DFT results

According to PET-OMat-S (machine-learned potential), the (10-11) surface of NaIn2 (P6/mmm) (5.5 Å film) has a surface energy of 0.3 J/m2.
According to PET-OMat-S (machine-learned potential), a (010) slab of FeB-type zirconium monogermanide (3.9 Å thick film) has a surface energy of 1.5 J/m2.
According to LDA, GeSn2SiO8 (Pmmm) has a formation energy of -2.1 eV/atom.
According to vdW-DF2, fluorite-type nickel disilicide has a density of states within about 0.4 eV of the Fermi level of 0.272 states/eV per atom.
According to MACE-MPA-0 (machine-learned potential), Fe6Ni2AsP3 (Pm) has a bulk modulus of 140 GPa.
According to PBE, gallium-site cadmium in GaAl3In2N6 (P3m1) (1/4 substitution) (remark: doubtful) has a net spin moment of the cell of 0.250 μB and a largest spin moment on one atom of 0.051 μB.
At the PBEsol+D3(BJ) level, the (111) surface of Au (Fm-3m) (21.2 Å film) shows a work function of 5.3 eV. As measured, the (111) surface of Au (Fm-3m) has a work function of 5.49 eV (fcc, (111) face, 78 K, STS dz/dV).
According to PBE, tin-site hafnium in Heusler LiAg2Sn (1/8 substitution) has a density of states within about 0.4 eV of the Fermi level of 0.296 states/eV per atom.
According to PBE, the (010) surface of TiMo (Cmmm) (16.4 Å film) has a work function of 4.6 eV.
According to PBE+D3(BJ), a neutral Se-on-Te antisite (site 3 of 4) in Ga4Te2SeS (P3m1) (48-atom cell, from the pure elements) has a formation energy of -0.6 eV.
At the r²SCAN+rVV10 level, Mo substituting for Ta (site 3 of 3) in Ta3VO10 (Amm2) (1 in 9) shows a net spin moment of the cell of 1 μB and a largest spin moment on one atom of 0.659 μB.
According to vdW-DF-cx, PbSnSSe (R3m) (remark: doubtful: it includes the strain energy of another functional's geometry) has a formation energy of -0.6 eV/atom.
According to PBEsol, a (001) slab of C54-titanium disilicide (8.5 Å thick film) has a work function of 3.8 eV. Measurements on TiSi2 (Fddd) find a work function of 4 eV.
According to PBEsol, NbW2MoSi8 (Cmmm) (remark: without LO-TO splitting) has a highest zone-center phonon of 423 cm-1.
According to SevenNet-0 (machine-learned potential), a (100) slab of FeCoNi (I4mm) (3.7 Å thick film) has a surface energy of 2.4 J/m2.
At the LDA level, ZrTiBr2 (P3m1) (remark: doubtful: it includes the strain energy of another functional's geometry) shows a formation energy of -1.1 eV/atom.
At the PBE+D3(BJ) level, a free-standing 2D crystal of Hf2TiSe6 (C2/m) (2 ML) shows a work function of 5.3 eV.
According to MACE-MPA-0 (machine-learned potential), Mg6S2Se3Te (Pm) has a formation energy of -1.2 eV/atom.
According to PBEsol, Al6P4AsSb (Cm) has a lattice constant a of 14.73 Å, a lattice constant b of 3.963 Å and a lattice constant c of 9.464 Å.
At the MACE-MPA-0 (machine-learned potential) level, Ba2SrPbO (P4/mmm) shows an elastic Debye temperature of 205.9 K.
According to PET-OMat-S (machine-learned potential), nitrogen-site silicon (site 2 of 3) in YSc4N5 (R-3m) (1/15 substitution) has a substitution energy of 5.9 eV.
At the PBE level, Se substituting for S (next to 3 Cd and 1 Mn) in Cd2MnS3 (P3m1) (1 in 12) (remark: not the ground state) shows a net spin moment of the cell of 20 μB and a largest spin moment on one atom of 4.193 μB.
According to SevenNet-0 (machine-learned potential), RhCo2 (P-3m1) (remark: without LO-TO splitting) has a highest zone-center phonon of 311 cm-1.
At the PBE level, a thin (0001)-oriented layer of lithium metaniobate (LiNbO3) (ca. 9 Å thick) shows an electron affinity of 2.6 eV.
At the vdW-DF-C09 level, Sb substituting for Sn (next to 2 Ge and 2 Si) in Si5GeSn4 (Cm) (25% Sb) shows a calculated gap between filled and empty levels of 0.000 eV.
At the PBE level, the (001) surface of K2MgH2F2 (I4/mmm) (6.6 Å film) shows a calculated band gap of 3.4 eV.
According to PET-OMAD-S (machine-learned potential), a (11-20) slab of L11 PtCu (8.2 Å thick film) has a surface energy of 2.2 J/m2.
According to PET-OMat-S (machine-learned potential), a neutral palladium antisite on the silicon site in GdRuPdSi2 (I-4m2) (vs. pure elements, 25 atoms/cell) has a formation energy of 1.2 eV.
At the PBEsol level, palladium-site silver in CaPdBr6 (R-3) (1/4 substitution) shows a net spin moment of the cell of 0.997 μB and a largest spin moment on one atom of 0.202 μB.
At the PBEsol level, a (100) film of MnP (about 8 Å thick, with Te for the outermost P) shows a mean distance to the nearest neighbour of 2.337 Å, a height between the outermost atoms of 8.793 Å and a distance from a replaced site to the nearest atom of the rest of the film of 2.684 Å.
According to r2SCAN, Sr3Ca3Nb2O8 (Fmmm) has an energy of mixing from Ca3NbO4 and Sr3NbO4 in the Pm-3m structure of 30.30 meV/atom.
At the PBE level, a (110) slab of Fe2CoNi (P4/mmm) (5.4 Å thick film) shows a magnetic moment of 2.0 μB/atom.